Computed values

Compound  Symmetry  System  Theory  Remark  Result  experiment
Cs2WOCl5  I4mm  -  r2SCAN meta-GGA  -  formation energy -1.85 eV/atom  -
CoFeGe2Sc  I-4m2  -  DFT-LDA  -  volume 14.1 Å³/atom  -
Al2As2BP  Immm  -  r2SCAN+SOC  -  volume 15.9 Å³/atom  -
CHf2N2Nb  I4/mmm  -  HSE06 hybrid DFT  -  density of states within about 0.2 eV of the Fermi level 0.235 states/eV per atom  -
Mo2GeSn  R-3m  -  HSE06 hybrid DFT  without LO-TO splitting  highest zone-center phonon frequency 352 cm-1  -
InGa3P2Sb2  Amm2  -  r2SCAN meta-GGA  -  density 5.068 g/cm³; mean distance to the nearest neighbour 2.495 Å; lattice constant a 4.182 Å; lattice constant b 8.310 Å; lattice constant c 11.87 Å; mean distance from the Sb site to its 4 nearest neighbours 2.649 Å  -
rock-salt InAs  Fm-3m  -1.5% uniaxial strain along [110]  PET-MAD-S 1.6 (machine-learned potential)  without LO-TO splitting  highest zone-center phonon frequency 117 cm-1  unstrained InAs (F-43m): highest zone-centre phonon 214.8 cm⁻¹
ordered In0.25Ga0.75P0.75As0.25  Amm2  under uniaxial strain of +1% in the [001] direction, other dimensions fixed  B1WC  -  calculated band gap 1.70 eV  -
Ag2ZnSnS4  I-42m  +1.5% biaxial strain in the (001) plane  r2SCAN meta-GGA  -  volume 23.2 Å³/atom  -
MgPb2Se3  P-3m1  -1.2% (0001) biaxial strain  r2SCAN meta-GGA  -  mean electron effective mass 0.25 m_e  -
ordered Al0.6In0.4P0.8Sb0.2  P1  -  SCAN  doubtful: it includes the strain energy of another functional's geometry  energy of mixing from In5P4Sb and Al5P4Sb in the I-4 structure 4.139 meV/atom  -
BiSb3Te6  Pm  -  r2SCAN+D3(BJ)  without LO-TO splitting  highest zone-center phonon frequency 168 cm-1  -